DFT results

According to rVV10, Hf4TiS6Se4 [P3m1] has a computed smallest direct gap of 0.283 eV.
At the r2SCAN0 level, InAlPSb [Pmm2] shows a computed smallest direct gap of 1.743 eV.
According to evGW@r2SCAN, NaAgF6 [R-3] has a computed smallest direct gap of 6.797 eV.
At the HSE06 level, ferroelectric LiNbO3 (pressurized to 12 GPa) shows a computed smallest direct gap of 5.328 eV. Experimentally, LiNbO3 (R3c) at ambient pressure has a smallest direct gap of 3.9 eV (single crystal, 298 K, direct transition).
At the DSH level, Ba4AsI5 [C2/m] (on the lattice of Pb4AsI5) shows a computed smallest direct gap of 2.467 eV.
According to DD-r2SCANH, Bi2Ti4O11 [C2/m] (+2% biaxial strain in the (001) plane, other dimensions held) has a computed smallest direct gap of 4.275 eV.
According to HISS, ordered Al1.5Ga0.5O3 [Pc] (uniaxial strain ε = +2% along [010]) has a computed smallest direct gap of 7.495 eV. Measurements on Al1.5Ga0.5O3 (alloy, R-3c) find a band gap of 7.88 eV (film, XPS energy-loss onset).
At the M06-SX level, GaBP2 [P3m1] (uniaxial strain ε = -1% along [1-100]) shows a computed smallest direct gap of 1.888 eV.
At the RS-DDH level, Cs2PbS2O8 [R-3m] shows a computed smallest direct gap of 7.524 eV.
At the HSE06 level, RuIn3 [P42/mnm] (+1.2% biaxial strain in the (110) plane) shows a computed smallest direct gap of 0.989 eV.
At the HSE06 level, CdS [P6_3mc] shows a computed smallest direct gap of 2.114 eV. As measured, CdS (β, zincblende, F-43m) has a band gap of 2.5 eV.
At the HSE06 level, MgHg4STe4 [Imm2] shows a computed smallest direct gap of 0.299 eV.
At the r2SCAN level, hexagonal antiperovskite Ba3NBi (lattice fixed to that of Ba3NSb) shows a computed smallest direct gap of 1.094 eV.
At the r2SCAN level, Cd6Te5Se [Cm] (+1.5% biaxial strain parallel to (010)) shows a computed smallest direct gap of 0.842 eV.
According to PBEsol, Ga2AlN2P [Imm2] (remark: doubtful: the gap is so narrow that the bands may be crossed or inverted) has a computed smallest direct gap of 0.214 eV.
At the HSE06 level, ordered Na0.8K0.2H [R-3m] shows a computed smallest direct gap of 4.665 eV.
According to HSE06, K2NaLiTe2 [P-4m2] has a computed smallest direct gap of 3.116 eV.
According to HSE06, GeTiO4 [C222_1] has a computed smallest direct gap of 6.298 eV.
At the HSE06 level, LiNO2 [Imm2] shows a computed smallest direct gap of 4.305 eV.
At the HISS level, MgSc2SnO6 [R3] shows a computed smallest direct gap of 6.564 eV.
At the rVV10 level, TeO2 [Fdd2] shows a computed smallest direct gap of 3.845 eV. Measurements on TeO2 (alpha-TeO2 (paratellurite), P41212) find a smallest direct gap of 3.79 eV (powder, diffuse reflectance spectroscopy).
According to OFR2, HgTl2Cl2 [I4/mmm] has a computed smallest direct gap of 2.449 eV.
According to HSE06, GeSi2 [I-4m2] (uniaxial strain ε = +1.2% along [001]) has a computed smallest direct gap of 1.259 eV.
At the LDA level, BeZnCd4Se6 [Cm] shows a computed smallest direct gap of 0.830 eV.
According to HSE06, Sr2CdI6 [C2/m] has a computed smallest direct gap of 3.302 eV and a hole mass (harmonic mean over directions) of 0.742 m_e.
According to HSE06@PBE, vacancy-ordered double perovskite Rb2PtI6 has a computed smallest direct gap of 1.000 eV. When it is measured, the optical gap is 1.33 eV (powder).
According to LDA, Sr3Se2Te [P-3m1] has a computed smallest direct gap of 2.139 eV.
According to DD-r2SCANH, SrPdH6 [R-3m] has a computed smallest direct gap of 4.210 eV.
At the HSE06 level, Cd2HgSeTe2 [Cm] (under +2.25% shear between [001] and [010]) shows a computed smallest direct gap of 0.823 eV, an energy relative to the unstrained cell of 1.156 meV/atom and a shear stress of 0.496 GPa.
According to HSE06, TiGeSi2O8 [Immm] (-1.6% biaxial strain parallel to (001)) has a computed smallest direct gap of 3.549 eV.
At the HSE06 level, CaAl2Si2-type BaCd2As2 (pressurized to 2 GPa) shows a computed smallest direct gap of 1.084 eV. Measurements on BaCd2As2 (P-3m1) at ambient pressure find a band gap of 0.73 eV (powder, photoluminescence).
At the B3PW91 level, LaSF [P-6m2] (lattice fixed to that of LaSeF) shows a computed smallest direct gap of 3.059 eV. In experiments on unstrained LaSF (P4/nmm), the band gap is 2.8 eV (optical absorption edge).